HoB2 (P6/mmm): calculated and measured properties

Density: calculated: DFT (PBE) 8.712 g/cm³; DFT (r2SCAN) 8.69 g/cm³ | lab: 8.72 g/cm³ (hexagonal)
Lattice constant c: calculated: AM05 3.79 Å; MS2 3.823 Å; LAK 3.849 Å; HSE06+D3 3.776 Å; DFT (PBEsol) 3.793 Å; vdW-DF2 3.917 Å; hybrid DFT (HSE06) 3.815 Å; DFT (r2SCAN) 3.828 Å; PBE0 3.814 Å; r2SCAN+rVV10 3.819 Å; vdW-DF-cx 3.809 Å; DFT (PBE) 3.835 Å; DFT-LDA 3.768 Å; r2SCAN+D3 3.813 Å | lab: 3.811 Å (hexagonal); 3.814 Å (AlB2 type); 3.813 Å (AlB2 type, polycrystal, X-ray diffraction); 3.815 Å (polycrystal, powder X-ray diffraction)
Lattice constant a: calculated: revPBE+D3 3.243 Å; DFT-LDA 3.227 Å; hybrid DFT (HSE06) 3.274 Å; vdW-DF2 3.312 Å; HSE06+D3 3.237 Å; MS2 3.245 Å; vdW-DF3-opt2 3.266 Å; PBE0 3.274 Å; DFT (PBEsol) 3.256 Å; DFT (r2SCAN) 3.278 Å; optB88-vdW 3.279 Å; LAK 3.297 Å; revTPSS 3.262 Å; r2SCAN0 3.273 Å | lab: 3.283 Å (polycrystal, powder X-ray diffraction); 3.273 Å (AlB2 type); 3.279 Å (AlB2 type, X-ray powder diffraction); 3.281 Å (AlB2 type, polycrystal, X-ray diffraction)
Net moment: calculated: DFT (PBE) 1.256 μB/atom; PBE+U 1.356 μB/atom; DFT-LDA 1.386 μB/atom; WC 1.274 μB/atom; DFT (PBEsol) 1.251 μB/atom; DFT (r2SCAN) 1.325 μB/atom | lab: 3.003 μB (saturation moment per atom, single crystal, 2 K, SQUID magnetization at 5 T along the easy axis); 3 μB/atom (in a field of 5 T, at 2 K, by magnetisation, on a single crystal)
Volume: calculated: optB86b-vdW 11.82 Å³/atom; DFT-LDA 11.33 Å³/atom; AM05 11.59 Å³/atom; DFT (PBE) 11.91 Å³/atom; DFT (PBEsol) 11.61 Å³/atom; PBE0 11.8 Å³/atom; MACE-MPA-0 (machine-learned potential) 11.69 Å³/atom; hybrid DFT (HSE06) 11.8 Å³/atom; optB88-vdW 11.92 Å³/atom; vdW-DF3-opt2 11.75 Å³/atom; HSE06+D3 11.42 Å³/atom; B3LYP 12.06 Å³/atom; BLYP 12.26 Å³/atom; DFT (r2SCAN) 11.88 Å³/atom | lab: 11.85 Å³/atom (diffraction)